Simulation summary

wurtzite CdS(10-10) surface [P63mc], film thickness 14.6 Å
functional: DFT (PBE)
ionization energy: 5.96 eV
observed: CdS (P63mc): ionisation energy = 7.21 eV

SiGe [Imm2], (100) surface, 7.9 Å film, hydrogen-capped
functional: DFT (PBEsol)
ionization energy: 4.57 eV

chalcopyrite CuGaSe2(110) surface, film thickness 7.9 Å
functional: PW91
ionization energy: 5.11 eV

half-Heusler LuAuSn(110) surface, film thickness 4.6 Å
functional: DFT (PBE)
ionization energy: 3.58 eV

AuGaSeTe(11-20) surface [R3m], film thickness 8.6 Å
functional: rVV10
ionization energy: 5.19 eV

gamma-SnF2(001) surface [P41212], film thickness 6.2 Å
functional: HSE06 hybrid DFT
remark: doubtful: the step to a band edge, which was taken from another method's bands, may not hold here
ionization energy: 6.53 eV

ordered InP0.5As0.5(11-20) surface [P3m1], film thickness 4.2 Å
functional: HSE06@PBE
ionization energy: 5.81 eV

Mo2SeS3 [Cm], sheet, 2 layers
functional: DFT-LDA
remark: doubtful
ionization energy: 5.38 eV

CuPt-ordered GaAs0.5Sb0.5(11-20) surface [R3m], film thickness 6.3 Å
functional: DFT (PBE)
ionization energy: 4.69 eV

ordered Cd0.5Zn0.5O(11-20) surface [P3m1], film thickness 3.4 Å
functional: DFT (PBEsol)
ionization energy: 5.96 eV

TeSe5(100) surface [C2], film thickness 10.5 Å
functional: DFT (PBEsol)
ionization energy: 5.71 eV

ordered CdSe0.25Te0.75(010) surface [Cm], film thickness 6.9 Å
functional: DFT (PBEsol)
ionization energy: 5.57 eV

ordered Ge0.25Si0.75(100) surface [Pmn21], H-passivated thin film, t = 3.9 Å
functional: DFT (PBE)
ionization energy: 5.59 eV

rhombohedral GeSe [R3m], (11-20) surface, 11.7 Å film
functional: DFT (PBE)
ionization energy: 4.69 eV
observed: GeSe (orthorhombic layered, Pnma): ionisation energy = 5.48 eV (XPS)

alpha-CdSO4(100) surface, film thickness 9.8 Å
functional: HSE06@PBE
ionization energy: 9.01 eV

marcasite-type RuTe2(010) surface [Pnnm], film thickness 6.4 Å
functional: HSE06@PBE
ionization energy: 5.09 eV

2H-SnS2 [P-3m1], 2D slab, 2 monolayers
functional: r2SCAN+D3(BJ)
ionization energy: 7.05 eV
observed: SnS2 (P-3m1): ionisation energy = 6.44 eV (single crystal, 300 K, slight surface contamination, possible band bending, XPS)

ordered In0.5Ga0.5Sb(11-20) surface [P3m1], film thickness 4.5 Å
functional: DFT (PBEsol)
ionization energy: 5.09 eV

GeSiO4 [C2221], (110) surface, 10.0 Å film
functional: DFT-LDA
ionization energy: 8.30 eV

BAs, Al substituting for B in a sheet, 1 in 16
functional: DFT (PBEsol)
ionization energy: 5.17 eV

tetragonal GeO2(001) surface, film thickness 4.4 Å
functional: DFT (PBEsol)
ionization energy: 6.81 eV

Na2MgCl4(100) surface [Pbam], film thickness 13.7 Å
functional: HSE06@PBE
ionization energy: 7.79 eV

rock-salt MgSe(110) surface [Fm-3m], film thickness 11.7 Å
functional: DFT (PBEsol)
ionization energy: 4.99 eV

AlTaO4(001) surface [P2/c], film thickness 9.8 Å
functional: SCAN
ionization energy: 7.08 eV